Computed values

(11-20) ordered Sc0.5Al0.5N surface (P3m1), film thickness 6.7 Å by LDA → ionisation energy 4.67 eV
body-centered cubic Au by PW91 → V/N 18.3 A^3/atom [expt.: Au (Fm-3m): volume 16.88 Å³/atom (293 K, diffraction)]
Ta2WMo3 (Amm2) by PBEsol → density of states within about 0.2 eV of the Fermi energy 0.510 states/eV per atom
MnNbO4 (Cmmm), Hf-on-Mn substitution, sublattice concentration 1/4 by PBE (remark: not the ground state) → a 6.616 angstrom, unit cell dimension b 6.979 angstrom, unit-cell parameter c 3.057 angstrom, mean distance between the dopant and its 4 nearest neighbours 2.066 angstrom, ΔV/V (per-atom volumes) 1.072 %
(100) ZrSnTe surface (P4/nmm), film thickness 4.1 Å by PBE → specific surface energy 0.60 J m-2
stishovite (SiO2) (P4_2/mnm), (100) facet, film thickness 10.6 Å by LDA (VWN) (remark: doubtful: it includes the strain energy of another functional's geometry) → specific surface energy 1.61 J m-2 [expt.: SiO2 (amorphous): mean surface energy 0.27 J/m² (surface enthalpy)]
Si6CGe5 (P3m1), As-on-Ge substitution (site 1 of 5), sublattice concentration 1/15 by GFN1-xTB (tight binding) (remark: doubtful: this method may have relaxed the cell to another structure than the given one) → density of states within about 0.4 eV of the Fermi energy 0.140 states/eV per atom
Li2O (Fm-3m), (111) surface, 16.0 Å film by revPBE (remark: doubtful: it includes the strain energy of another functional's geometry) → specific surface energy 0.41 J m-2
graphite (C) (P63/mmc), neutral C vacancy (site 1 of 2), under +3% of biaxial strain in the (0001) plane, 48-atom cell by HSE06 (remark: doubtful: the moment doesn't fit the electron count, so bands are partly filled on this k-mesh) → calculated gap between the highest occupied and lowest unoccupied levels 0.000 eV, net spin magnetisation per cell 3 μ_B, maximum atom-resolved spin moment 0.324 μ_B
ordered SnS1.5Se0.5 (P3m1), I-on-S substitution (site 3 of 3), sublattice concentration 1/12 by MACE-MPA-0+D3(BJ) (machine-learned potential) → ΔE_sub 0.17 eV
(010) SnGe4Si surface (Imm2), film thickness: 6.2 Å, termination: H by PBEsol → ionisation energy 4.47 eV
ordered Ga0.5Al0.5N (Pm), neutral Ga-on-Al antisite defect (site 2 of 4), 32-atom supercell by PBEsol → calculated gap between the highest occupied and lowest unoccupied levels 2.838 eV
ZrSiC2 (P3m1), N-on-C substitution (site 2 of 6), sublattice concentration 1/24 by HSE06 (remark: doubtful) → net spin magnetisation per cell 1 μ_B
TaSi4C5 (R3m) by r2SCAN → density of states within about 0.4 eV of the Fermi energy 0.182 states/eV per atom
YNbO4 (P2_1) by SevenNet-l3i5 (machine-learned potential) (remark: without LO-TO splitting) → top zone-centre optical mode 726 1/cm [expt.: YNbO4 (M fergusonite (monoclinic), C2/c): highest zone-centre phonon 815 cm⁻¹ (powder, Raman-active modes only, Raman spectroscopy)]
ordered GaP0.2As0.8 (Cm), Si-on-As substitution (site 1 of 2), sublattice concentration 1/12 by WC (remark: doubtful: it includes the strain energy of another functional's geometry) → ΔE_sub 1.31 eV